WMoRu4Ir2 in Amm2 was studied in HSE, where its electronic DOS in a window of about ±0.2 eV centered on the Fermi energy equals 0.369 states/eV per atom. AgCdSbO4 in I-4 was studied in r²SCAN, where its ΔEf equals -0.97 eV per atom. WPt5 in P-62m (ε_[1-100] = +3%, uniaxial) was studied in r²SCAN (remark: without LO-TO splitting), where its highest optical phonon frequency at Γ equals 184 cm⁻¹. FrRuCl2F4 in P-1 was studied in GGA-PBEsol (remark: not the ground state; doubtful), where its theoretical density equals 4.373 g/cc and its unit cell dimension b equals 6.036 Å. Within HISS, CaGa2Sb2O7 in R32 is found to have a calculated bandgap energy of 4.71 eV. ditantalum pentoxide in Pmmn (+1.5% isotropic strain within the (001) plane) was studied in GGA-PBEsol, where its volume per atom equals 14.1 A^3/atom. Experiment gives unstrained Ta2O5 (Pmmm) a volume of 12.73 Å³/atom (diffraction). YPt4CuGa2 in P4/mmm was studied in GGA-PBEsol, where its K0 equals 180 GPa. Within HSE, CuGeAsTe in R3m (on the lattice of CuSiAsTe) is found to have an electronic DOS in a window of about ±0.2 eV centered on the Fermi energy of 0.164 states/eV per atom and an average electron speed at the Fermi level of 4.825 10⁵ m/s. ScBiAs2O8 in Pnc2 was studied in GGA-PBEsol, where its average high-frequency dielectric constant equals 5.037 and its direction-averaged n(0) equals 2.244. Within r²SCAN, VMnIn2 in F-43m is found to have a minimum optical phonon frequency ω_min at the Γ point (imaginary modes negative) of 104.0 cm⁻¹. RbGaGeCl6 in P312 was studied in DFT-LDA, where its conduction-band effective mass equals 0.86 m_0. Ta3AlC2 in P63/mmc (ε_[1-100] = +1.5%, uniaxial) was studied in r²SCAN, where its cell length a equals 3.120 Å, its c equals 19.12 Å, its theoretical density equals 12.35 g/cc, its average nearest-neighbor distance equals 2.302 Å, its shortest C–X distance (X in the first shell) equals 2.187 Å and its longest C–neighbour distance in the first coordination sphere equals 2.226 Å. Experimentally, unstrained Ta3AlC2 (MAX phase, P63/mmc) has a = 3.09, c = 19.15 Å. Experimentally, unstrained Ta3AlC2 (P63/mmc) has a density of 12.2 g/cm³ (theoretical density from lattice parameters). Zr2MnCo6Sn3 in Immm was studied in r²SCAN, where its electronic DOS in a window of about ±0.4 eV centered on the Fermi energy equals 0.318 states/eV per atom, its spin polarization near the Fermi level equals 53.50 % and its largest on-site spin moment equals 3.642 μ_B. Within HSE12, Lu3AgO6 in P-1 is found to have a calculated bandgap energy of 2.90 eV. BaSr4Ca in P4/mmm was studied in GGA-PBEsol (remark: without LO-TO splitting), where its highest optical phonon frequency at Γ equals 132 cm⁻¹. Within HSE, TiZrCu2 in P4mm (at the lattice parameters of HfZrCu2) (remark: without LO-TO splitting) is found to have a highest optical phonon frequency at Γ of 245 cm⁻¹. Hf2NbZn in P4/mmm was studied in HSE, where its ΔEf equals -0.04 eV per atom. Nb2W5 in R-3m (-0.5% isotropic strain within the (0001) plane) was studied in HSE, where its calculated bandgap energy equals 0.00 eV. RbScGeCl6 in P312 (-2.25% (10-10) biaxial strain, out-of-plane dimension fixed) was studied in MACE-MPA-0 (machine-learned potential) (remark: without LO-TO splitting), where its highest optical phonon frequency at Γ equals 289 cm⁻¹. Al2NP in R3m (-1.5% isotropic strain within the (0001) plane) was studied in DFT-LDA, where its volume per atom equals 14.3 A^3/atom. Within r²SCAN, calcium dicarbide in P42/mnm is found to have a cell length a of 4.401 Å, a c of 5.329 Å, a theoretical density of 2.062 g/cc, an average nearest-neighbor distance of 1.661 Å and a mean separation ⟨d⟩ between calcium and its 2 closest neighbors of 2.488 Å. In the lab, CaC2 (I4/mmm) shows a density of 2.22 g/cm³ (specific gravity). Within GGA-PBEsol, CuAuTe2 in P3m1 is found to have a volume per atom of 26.4 A^3/atom. Within r²SCAN, CsNdS2 in P63/mmc (+1.5% isotropic strain within the (0001) plane) is found to have a volume per atom of 31.8 A^3/atom. BeHg3Te4 in I-42m was studied in rVV10, where its volume per atom equals 32.8 A^3/atom. Y3As2Bi in P-3m1 (-1.6% isotropic strain within the (0001) plane) was studied in r²SCAN+D3(BJ)-ATM, where its volume per atom equals 26.0 A^3/atom. MgZnSiO4 in Cmc21 was studied in HSE, where its mean separation ⟨d⟩ between zinc and its 4 closest neighbors equals 2.063 Å. TiMo3CN in Imm2 was studied in GGA-PBEsol, where its calculated bandgap energy equals 0.00 eV. NaLuSe2 in R-3m was studied in GGA-PBEsol, where its theoretical density equals 6.162 g/cc, its average nearest-neighbor distance equals 2.840 Å, its cell length a equals 4.007 Å, its c equals 20.69 Å and its mean distance between the lutetium site and the 6 closest atoms equals 2.792 Å. aluminium diboride in P6/mmm (ε_[11-20] = -1.2%, uniaxial) was studied in GGA-PBEsol, where its electronic DOS in a window of about ±0.2 eV centered on the Fermi energy equals 0.124 states/eV per atom, its strain energy equals 2.234 meV per atom and its longitudinal stress in uniaxial tension (+) or compression (−) equals -7.082 GPa. Within DFT-LDA, yttrium hypocarbide electride is found to have a ΔEf of -0.33 eV per atom. MgSeO4 in Cmcm (on the lattice of MgMoO4) was studied in TASK, where its calculated bandgap energy equals 4.85 eV. LiCd2AlS4 in I-42m was studied in DD-RSH-CAM, where its calculated bandgap energy equals 4.10 eV.